Computed values

DFT (r2SCAN) gives SrInGaH2 (P3m1) a shear elastic modulus of 36 GPa and an elastic modulus (E) of 85 GPa.
DFT (r2SCAN) gives Gd2Ru3Os2Ga9 (I4mm) a net spin moment of 0.00 μB/atom.
r2SCAN+rVV10 predicts that BeSbF5 (P2_1/c) has a net spin moment of 0.00 μB/atom.
DFT (PBE) predicts that Ca3Ni7B2 (R-3m) has a calculated energy gap of 0.00 eV.
DFT (r2SCAN) gives SrMg2FeH8 (P-3m1) an elastic bulk modulus of 58 GPa, a shear elastic modulus of 48 GPa and an elastic modulus (E) of 113 GPa.
r2SCAN+rVV10 gives AgHgSBr (Pmma) a ΔHf of -0.35 eV/atom.
DFT (r2SCAN) gives Co3Al4 (R-3m) a ΔHf of -0.40 eV/atom.
HSEsol predicts that BaAg2S2 (I4/mmm) has a calculated energy gap of 1.88 eV.
DFT (r2SCAN) gives Pt2InAl2 (P63/mmc) a volumetric mass density of 10.07 g cm⁻³, an atomisation energy per atom of 5.03 eV/atom and a DOS at the Fermi level of 0.354 per eV per atom.
DFT (r2SCAN) predicts that Ta2CAs (P6_3/mmc) has a V/N of 14.1 Å³/atom.
r2SCAN+rVV10 predicts that NaO3 (Pmmn) has a bulk modulus of 29 GPa.
DFT (PBE) gives L10 FePt (P4/mmm) a net spin moment of 1.65 μB/atom. Experiment gives FePt (P4/mmm) a net moment of 1.7 μB/atom.
r2SCAN fit to orders, Monte Carlo gives NiTiN2 (I4_1/amd) (transition: Néel) a Néel temperature TN from a fit to the energies of magnetic orderings of 434 K.
DFT (PBE) predicts that Ti5PtBi2 (I4/mcm) has a net spin moment of 0.10 μB/atom.
hybrid DFT (HSE06) gives PtSi4P2 (C2/m) a calculated energy gap of 0.00 eV.
PBE force theorem predicts that MnPdF4 (I-4m2) (transition: Néel) has a paramagnetic Curie temperature θp (force theorem) of -277 K.
DFT (r2SCAN) gives Eu2HfO5 (Cc) a V/N of 14.2 Å³/atom.
DFT (r2SCAN) gives VRe6B3 (P6_3mc) a V/N of 11.7 Å³/atom.
DFT (r2SCAN) gives YPd2Al (P63/mmc) a volumetric mass density of 7.29 g cm⁻³, an E_compound − E_competing phases of -21 meV/atom, an atomisation energy per atom of 4.94 eV/atom and a DOS at the Fermi level of 0.54 per eV per atom.
DFT (r2SCAN) gives Zr2Ta3Si4 (P2_1/c) a volumetric mass density of 9.37 g cm⁻³, an E_compound − E_competing phases of -68 meV/atom, an atomisation energy per atom of 6.86 eV/atom and a DOS at the Fermi level of 0.30 per eV per atom.
DFT (r2SCAN) predicts that Li2BeF4 (Pmn2_1) has a ΔHf of -3.27 eV/atom. Experiment gives Li2BeF4 (R-3) a formation enthalpy of -544.25 kcal/mol (298 K).
DFT (r2SCAN) gives Ba2FeP2F (P-4m2) a V/N of 24.8 Å³/atom.
r2SCAN+rVV10 gives TiOSe (P2_13) a calculated energy gap of 1.24 eV.
r2SCAN+rVV10 predicts that YCl2F (P6_3/mmc) has a volumetric mass density of 3.52 g cm⁻³, an E_compound − E_competing phases of 16 meV/atom and an atomisation energy per atom of 5.24 eV/atom.